DFT results

Measurements on CdIn2S4 (Fd-3m) find a = 10.819 Å (spinel). At the BLYP level, spinel CdIn2S4 shows a lattice constant a of 11.230 Å.

As measured, Na2SrGeS4 (R3c) has a band gap of 3.8 eV (powder, optical absorption edge). At the revTPSS level, Na2SrGeS4 (R3c) shows a calculated band gap of 2.88 eV.

Experimentally, RuSe2 (Pa-3) has a formation enthalpy of -162.1 kJ/mol, or -0.5599 eV/atom (298.15 K, static decomposition pressures). According to PBEsol, cubic RuSe2 (Pa-3, no. 205) has a formation energy of -0.48 eV per atom.

At the G0W0@HSE06 level, monoclinic Li2O6TeW (P2_1/c, no. 14) (r2SCAN-optimized structure) shows a calculated least direct gap of 6.09 eV.

At the BEEF-vdW level, alpha-Cl9Cs3Sb2 (P321, no. 150) shows a formation energy of -1.61 eV per atom.

According to BLYP, cubic O7P2Si (Pa-3, no. 205) has a formation energy of -2.22 eV per atom.

At the r²SCAN+rVV10 level, cubic Sc2O3 (Ia-3) shows an elastic constant C33 of 290 GPa, an elastic constant C44 of 93.4 GPa and an elastic constant C66 of 93.4 GPa.

In the lab, Ag6Mo10O33 (P-1) shows a volume of 13.71 Å³/atom (diffraction). According to r²SCAN+D3, triclinic Ag6Mo10O33 (P-1, no. 2) has a volume of 13.1 Å³ per atom.

According to HSE06, A15 V3Sn (Pm-3n) has a spin moment of V of 2.00 μB.

When Os2Si3 (Pbcn) is measured, the volume is 13.74 Å³/atom (diffraction). According to PBE0, orthorhombic Os2Si3 (Pbcn, no. 60) has a volume of 13.8 Å³ per atom.

As measured, SiI4 (Pa-3) has a formation enthalpy of -189.5 kJ/mol (298 K). According to r²SCAN+D4, SiI4 (Pa-3) has a formation energy of -0.41 eV per atom.

In the lab, EuRu4Sb12 (Im-3) shows a saturation moment per atom of 0.3647 μB (polycrystal, 2.1 K, magnetisation). According to r²SCAN0, cubic EuRu4Sb12 (Im-3, no. 204) has a net magnetic moment of 0.41 μB per atom.

As measured, N2O6Sr (Pa-3) has a formation enthalpy of -975.9 kJ/mol (298 K). At the RPBE level, cubic N2O6Sr (Pa-3, no. 205) shows a formation energy of -0.96 eV per atom.

At the revPBE level, cubic Mo3Sb7 (Im-3m, no. 229) shows a net magnetic moment of 0.00 μB per atom.

In the lab, GaZr2 (I4/mcm) shows a formation enthalpy of -160.2 kJ/mol (powder, high-temperature direct synthesis calorimetry). At the PBE0 level, tetragonal GaZr2 (I4/mcm, no. 140) shows a formation energy of -0.53 eV per atom.

At the r2SCAN level, hexagonal As2In2Sr (P6_3/mmc, no. 194) shows a formation energy of -0.81 eV per atom.

At the CAM-B3LYP level, scheelite-type MoO4Sr (I4_1/a, no. 88) (r2SCAN-optimized structure) shows a calculated band gap of 8.46 eV.

Experimentally, Cr2FeO4 (Fd-3m) has a shear modulus of 104.9 GPa (chromite, spinel, single crystal, 298 K), a C11 of 322.5 GPa (chromite, single crystal, 298 K) and a C12 of 143.7 GPa (chromite, single crystal, 298 K). According to HSE06, chromite (Cr2FeO4) has an isotropic shear modulus of 69.1 GPa, an isotropic Young's modulus of 186 GPa, an isotropic Poisson's ratio of 0.343, an elastic constant C11 of 258 GPa, an elastic constant C12 of 166 GPa and an elastic constant C13 of 166 GPa.

Experiment gives NbPt3 (P21/m) b = 5.537 Å (on the paper's own axes). At the r2SCAN level, monoclinic NbPt3 (P2_1/m, no. 11) shows a lattice constant a of 4.903 Å, a lattice constant b of 5.577 Å, a lattice constant c of 9.352 Å and a cell angle β of 100.65 degrees.

At the r²SCAN+D3 level, cubic GaPd2Zr (Fm-3m, no. 225) shows a formation energy of -0.76 eV per atom.

In the lab, CaFeO6Si2 (C2/c) shows a bulk modulus of 120 GPa (hedenbergite). At the PBE, Reuss's bound, as under hydrostatic pressure level, clinopyroxene CaFeO6Si2 shows a bulk modulus of 102 GPa.

As measured, P2S8Zn3 (P-4n2) has a = 7.823, c = 9.053 Å (diffraction). According to BLYP, tetragonal P2S8Zn3 (P-4n2, no. 118) has a lattice constant a of 8.109 Å and a lattice constant c of 9.409 Å.

According to HSEsol, Reuss's bound, as under hydrostatic pressure, PbBrF (P4/nmm) has a bulk modulus of 42 GPa.

According to SCAN, monoclinic InO4Ta has a calculated least direct gap of 4.44 eV.